Crystal, Space group, System, Functional, Remark, Result, measured
Ti2HfCN2, I4/mmm, -1.5% uniaxial strain along [001], MACE-MPA-0 (machine-learned potential), -, "energy relative to the unstrained cell 4.141 meV/atom; uniaxial stress, positive in tension -8.541 GPa", -
TiPtAl2, No. 26, -, PET-OMat-S (machine-learned potential), -, lowest optical phonon at the zone centre (negative if imaginary) 16.13 cm⁻¹, -
rock salt AgBr, -, -, PBEsol+D3, -, volume 22.2 Å³/atom, volume = 24.07 Å³/atom (diffraction)
CuBiSe2, No. 166, -, SevenNet-0 (machine-learned potential), -, formation energy -0.20 eV/atom, "CuBiSe2 (phase not stated): formation enthalpy = -105.9 kJ/mol (298 K, EMF)"
B2 CdAu, -, -, SCAN, doubtful, mean Fermi velocity 15.65 10⁵ m/s, -
Zn5Ge3O8, Cm, -, vdW-DF-C09, doubtful: it includes the strain energy of another functional's geometry, formation energy -1.23 eV/atom, -
NaMnS2O8, No. 150, -, r²SCAN, -, magnetic moment 0.33 μB/atom, -
Cu2GaInO4, No. 164, -, GGA-PBEsol, -, elastic constant C33 413.9 GPa; elastic constant C44 22.60 GPa, -
In4GaN5, R-3m, -, MACE-MPA-0 (machine-learned potential), -, elastic constant C44 88.34 GPa; Poisson's ratio (Hill average) 0.288; longitudinal speed of sound in a polycrystal 6.030 km/s; transverse speed of sound in a polycrystal 3.293 km/s; elastic Debye temperature 473.6 K, -
YScGa2O6, No. 164, (10-10) in-plane biaxial strain of +3%, r²SCAN, -, "hole mass (harmonic mean over directions) 1.231 m_e; energy relative to the unstrained cell 17.33 meV/atom; mean in-plane stress, positive in tension 7.922 GPa", -
ordered Sn0.5Ge2.5N4, No. 216, uniaxial strain ε = -1.6% along [001], GLLB-SC, -, theoretical band gap 2.41 eV, -
ordered GeSe0.375Te0.625, No. 8, -, rev-vdW-DF2, doubtful: the gap is so narrow that the bands may be inverted, electron effective mass 0.49 m_e, -
SnGe7Si4, No. 8, (010) in-plane biaxial strain of -0.75%, GGA-PBE, -, "energy relative to the unstrained cell 1.365 meV/atom; mean in-plane stress, positive in tension -1.189 GPa", -
WAs, No. 109, -, PW91, doubtful: it includes the strain energy of another functional's geometry, formation energy 0.17 eV/atom, -
InSbNAs, P3m1, -, GGA-PBEsol, -, volume 22.3 Å³/atom, -
Rh2NiCu2Al5, No. 12, -, SevenNet-0 (machine-learned potential), -, formation energy -0.63 eV/atom, -
ordered Ga0.125Al0.875As, No. 115, (001) in-plane biaxial strain of +1%, DFT-LDA, -, theoretical smallest direct gap 1.320 eV, -
InAlCdO4, No. 160, -, GGA-PBEsol, -, elastic constant C33 290.9 GPa; elastic constant C44 23.31 GPa; Poisson's ratio (Hill average) 0.390; longitudinal speed of sound in a polycrystal 5.898 km/s; transverse speed of sound in a polycrystal 2.502 km/s; elastic Debye temperature 365.0 K, -
Ca2ZrTiO6, No. 225, lattice fixed to that of Sr2ZrTiO6, RPBE, -, theoretical band gap 2.38 eV, -
FeB-type TiB, -, -, revTPSS, -, density of states within about 0.2 eV of the Fermi level 0.478 states/eV per atom, -
AgIn, No. 187, +2% biaxial (11-20) strain at constant perpendicular cell length, GGA-PBEsol, -, mean distance to the nearest neighbour 2.959 Å; shortest distance from Ag to its first shell of neighbours 2.959 Å; longest distance from Ag to its first shell of neighbours 3.238 Å, -
InAlAsP, No. 25, uniaxial strain ε = +2% along [100], PBE0@PBE, -, theoretical smallest direct gap 2.272 eV, -
MgMnSe2, No. 115, -, r2SCAN+rVV10, -, formation energy -1.19 eV/atom, -
HfZrO4, Pc, -, MACE-MPA-0 (machine-learned potential), -, volume 11.5 Å³/atom, -